Simulation summary

B8 barium oxide
functional: DD-r2SCANH
calculated E_g (direct): 4.577 eV
median energy of optical transitions: 10.03 eV
experimental value: BaO (NaCl type, Fm-3m): smallest direct gap = 3.98 eV (single crystal, 2 K, direct gap at X point)

orthorhombic ScPd2Ga (Cmcm, orthorhombic)
functional: HSE06
density of states within about 0.2 eV of the Fermi energy: 0.365 states/eV per atom

Ni3InSn3 (Cm)
functional: r²SCAN
remark: doubtful: it includes the strain energy of another functional's geometry
formation energy from the elements: -0.2 eV per atom

triclinic C20H10N4O2 (P-1, triclinic)
functional: r2SCAN+rVV10
CBM effective mass: 1.90 m₀

CH3Cl3Sn (Pnma)
functional: r2SCAN+D3(BJ)
distance from C to its farthest first-shell neighbor: 1.086 Å

epsilon-cobalt monosilicide, +1% uniaxial deformation along [111]
functional: HSE06
strain-induced change in total energy: 1.036 meV atom⁻¹
uniaxial stress σ (positive in tension): 3.442 GPa

monoclinic Ga2AlP3 (Cm, monoclinic)
functional: GLLB-SC
directionally averaged hole effective mass (harmonic mean): 0.356 m₀

Rb2HgSe2 (C2/m), on the lattice of Cs2HgSe2
functional: optPBE-vdW
remark: doubtful: a control may not isolate what it is meant to, or may not be quite as described
directionally averaged hole effective mass (harmonic mean): 1.215 m₀

tetragonal Nb5Zn (P4/mmm, tetragonal)
functional: MACE-MPA-0 (machine-learned potential)
remark: doubtful: the cell is unstable against strain in DFT
elastic stiffness constant C11: 245.4 GPa
elastic stiffness constant C12: 136.9 GPa
elastic stiffness constant C13: 108.4 GPa
elastic stiffness constant C33: 294.4 GPa
elastic stiffness constant C44: 25.30 GPa

triclinic C6H4ClNO2 (P-1, triclinic), pressure: 1.5 GPa
functional: r2SCAN+D3(BJ)
calculated band gap E_g: 3.5 eV

monoclinic Al5Ga3P6Sb2 (Cm, monoclinic)
functional: PBEsol
directionally averaged hole effective mass (harmonic mean): 0.249 m₀

tetragonal FePd2Cu (I4/mmm, tetragonal), moments alternating up-down-up-down
functional: HSE06
maximum spin magnetic moment on a single atom: 3.562 μB
energy difference E − E(ferromagnetic start): 99.31 meV per Fe atom

orthorhombic CrAsSiO (Pmmn, orthorhombic), moments alternating up-down-up-down
functional: r²SCAN
remark: doubtful
density of states within about 0.4 eV of the Fermi energy: 0.197 states/eV per atom

trigonal Fe3CoPdMn (P3m1, trigonal), pressure: 20 GPa
functional: HSE06
density of states within about 0.2 eV of the Fermi energy: 0.359 states/eV per atom
spin polarization ratio near the Fermi energy: -43.67 %
maximum spin magnetic moment on a single atom: 3.860 μB

TiSi (P4/mmm), on the lattice of TiAl
functional: r²SCAN
remark: doubtful
density of states within about 0.2 eV of the Fermi energy: 0.597 states/eV per atom

cubic AgAu4Sn (F-43m, cubic)
functional: r²SCAN
lowest ω_opt(Γ) (< 0 if imaginary): -53.13 cm-1

Co3Pt2 (P-3m1)
functional: AM05
density of states within about 0.2 eV of the Fermi energy: 0.988 states/eV per atom
spin polarization ratio near the Fermi energy: -38.54 %
maximum spin magnetic moment on a single atom: 1.826 μB

tetragonal americium oxychloride (P4/nmm, tetragonal), +2.25% uniaxial deformation along [110]
functional: PBEsol+SOC
remark: doubtful
density of states within about 0.2 eV of the Fermi energy: 1.548 states/eV per atom

K2NiF4-type Ca2GeO4 (I4/mmm)
functional: PET-OMAD-S+D3(BJ) (machine-learned potential)
V/N: 11 Å^3/atom
experimental value: Ca2GeO4 (Pnma): volume = 14.46 Å³/atom (295 K, diffraction)

tetragonal Na3CrO4 (I-42m, tetragonal)
functional: LDA+U
net magnetization: 0.1 μB/atom

cubic Ni2CuSn (Fm-3m, cubic), -0.75% uniaxial deformation along [001]
functional: r²SCAN
V/N: 13 Å^3/atom
experimental value: unstrained Ni2CuSn (Fm-3m): volume = 13.05 Å³/atom (diffraction)

cubic dicalcium germanide (Fm-3m, cubic)
functional: rSCAN
remark: doubtful: it includes the strain energy of another functional's geometry
formation energy from the elements: -0.7 eV per atom

trigonal Li2V2Se3S (P3m1, trigonal), constrained to the Li2Nb2Se3S lattice
functional: optB88-vdW
remark: doubtful: the gap is so narrow that the bands may be crossed or inverted
calculated E_g (direct): 0.333 eV

trigonal ZnSb2 (P-3m1, trigonal)
functional: TM
density of states within about 0.2 eV of the Fermi energy: 0.417 states/eV per atom
⟨v_F⟩: 8.867 10⁵ m/s